Simulation summary

a hybrid's calculation of manganese's light (HSE06 ΔSCF on r2SCAN+U's structure, scaled to measurement) predicts that Cs2CdP2O7 (#62) (ion: Mn2+) has a photon energy of Mn(II) emission of 2.03 eV.
VASP (PBE) predicts that diamond (111) terminated with 2/3 F and 1/3 H under +3% strain has a grafting energy E_graft of 0.699 eV per site.
DFT-PBE gives B2 ScAg (Pm-3m) a mass per unit volume of 6.25 g cm⁻³, an atomisation energy per atom of 3.61 eV per atom and a Fermi-level density of states of 0.77 per eV per atom.
DFT-r2SCAN gives VAl2B4 (#166) a mass per unit volume of 3.75 g cm⁻³, an energy above the convex hull of competing phases of 92 meV atom⁻¹, an atomisation energy per atom of 5.50 eV per atom and a Fermi-level density of states of 0.24 per eV per atom.
r2SCAN+rVV10 gives a LiRuGa2(111) slab (#225) an E_surf of 1.14 J/m^2.
DFT-r2SCAN gives LaPdGe (#44) a computed band gap of 0.00 eV.
GW (G0W0 from r2SCAN) predicts that MgGaF3 (#221) has a computed band gap of 6.58 eV.
r2SCAN+rVV10 gives K2BaTe2 (Pnma) a mass per unit volume of 3.67 g cm⁻³, an energy above the convex hull of competing phases of 77 meV atom⁻¹ and an atomisation energy per atom of 3.31 eV per atom.
Our DFT code (PBE) predicts that +0%-strained GaN heterostructure with nitride monolayers ordered Al–Ga–Al–Al–Al–Al, a top layer of NbN and indium in plane 4 of the channel (remark: planes in order from the GaN) has an average potential barrier height of 1.31 eV, a min. buckling of a nitride atomic layer of 0.58 Å and a 2DEG depth of 7.84 Å.
DFT-r2SCAN gives Nd2O2Te (I4/mmm) a V/N of 21.4 Å3/atom. When it is measured, the volume is 20.75 Å³/atom (diffraction).
r2SCAN+rVV10 predicts that an YPd2P2(103) slab (#139) has an E_surf of 1.13 J/m^2.
DD-r2SCANH with spin-orbit coupling gives KCuSe (#194) a lowest direct band-to-band transition energy minus band gap in DD-r2SCANH of 0.00 eV.